{"formula": "intermetallic Hf2Pd", "sg": "Fd-3m, cubic", "case": "N_{i}^×, periodic cell with 24 atoms", "xc": "r²SCAN", "max. displacement of host atoms [angstrom]": 0.050}
{"formula": "barium nickel phosphide BaNi3P2", "sg": "C2/m, monoclinic", "case": "(100) facet, t_film = 19.8 Å", "xc": "HSE", "theoretical energy band gap [eV]": 0.00}
{"formula": "potassium gold telluride KAuTe2", "sg": "P4/mbm, tetragonal", "case": "(100) facet, t_film = 12.1 Å", "xc": "revTPSS", "electron affinity χ [eV]": 4.21}
{"formula": "LaI3", "sg": "Cmcm", "xc": "HISS", "theoretical energy band gap [eV]": 2.97, "experiment": "band gap 3.3 eV"}
{"formula": "barium hafnium zirconium oxide Ba2Hf2ZrO8", "sg": "C2/m, monoclinic", "xc": "GGA-PBEsol", "Hill shear modulus [GPa]": 42.30, "aggregate Young's modulus Y (VRH) [GPa]": 112.8, "mixing energy relative to Ba2Hf3O8 and Ba2Zr3O8 in the C2/m structure [meV per atom]": 3.985, "Poisson's ratio from the Hill-averaged bulk and shear moduli": 0.333, "longitudinal wave velocity of the polycrystalline aggregate [km s⁻¹]": 5.003, "transverse acoustic velocity v_T in polycrystalline form [km s⁻¹]": 2.504}
{"formula": "orthorhombic barium vanadium sulfide", "xc": "HSEsol", "highest spin moment of any atom [Bohr magnetons]": 1.077}
{"formula": "CuSnSb2", "sg": "I-42d", "case": "(110) surface, 6.5 Å film", "xc": "DFT-LDA", "remark": "doubtful", "DOS within ~0.2 eV of E_F [states/eV per atom]": 0.587}
{"formula": "Nb2MoVS8", "sg": "Pmm2", "case": "neutral S vacancy (next to 1 Mo and 2 Nb), 24-atom cell, from the pure elements", "xc": "SevenNet-l3i5 (machine-learned potential)", "remark": "doubtful: it includes the strain energy of another functional's geometry", "energy of formation [eV]": 2.14}
{"formula": "Au2PdCu3", "sg": "P4/mmm", "xc": "GGA-PBEsol", "cell volume per atom [Å^3/atom]": 13.8}
{"formula": "B2 LaAg (110) surface", "case": "t_film = 8.0 Å", "xc": "GGA-PBEsol", "DOS within ~0.2 eV of E_F [states/eV per atom]": 1.260}
{"formula": "CaGa2SiN4 (100) surface", "sg": "I-42m, tetragonal", "case": "t_film = 9.8 Å", "xc": "HISS+SOC", "theoretical minimum direct band gap [eV]": 2.099}
{"formula": "platinum telluride PtTe", "case": "thin film exposing the (101) face, ~14 Å thick", "xc": "GGA-PBEsol", "work function φ [eV]": 4.78}
{"formula": "Nb8As3P5", "sg": "Cmm2, orthorhombic", "case": "V_{As}^× (site 1 of 2), supercell size: 32 atoms, reference: pure elements", "xc": "GGA-PBEsol", "energy of formation [eV]": 3.82}
{"formula": "CaPtPdGa2", "sg": "P4/nmm", "xc": "r²SCAN", "lattice constant a [angstrom]": 4.146, "c [angstrom]": 10.84, "D_calc [g/cc]": 8.572, "⟨d_NN⟩ [angstrom]": 2.642, "smallest interatomic separation [angstrom]": 2.489}
{"formula": "NbV3S8", "sg": "Imm2", "xc": "HSE06+D3(BJ)", "net spin moment [μB/atom]": 0.33}
{"formula": "In5PAs4 (010) surface", "sg": "Imm2, orthorhombic", "case": "t_film = 10.7 Å", "xc": "PET-MAD-S 1.6 (machine-learned potential)", "γ_surf [J/m²]": 0.60}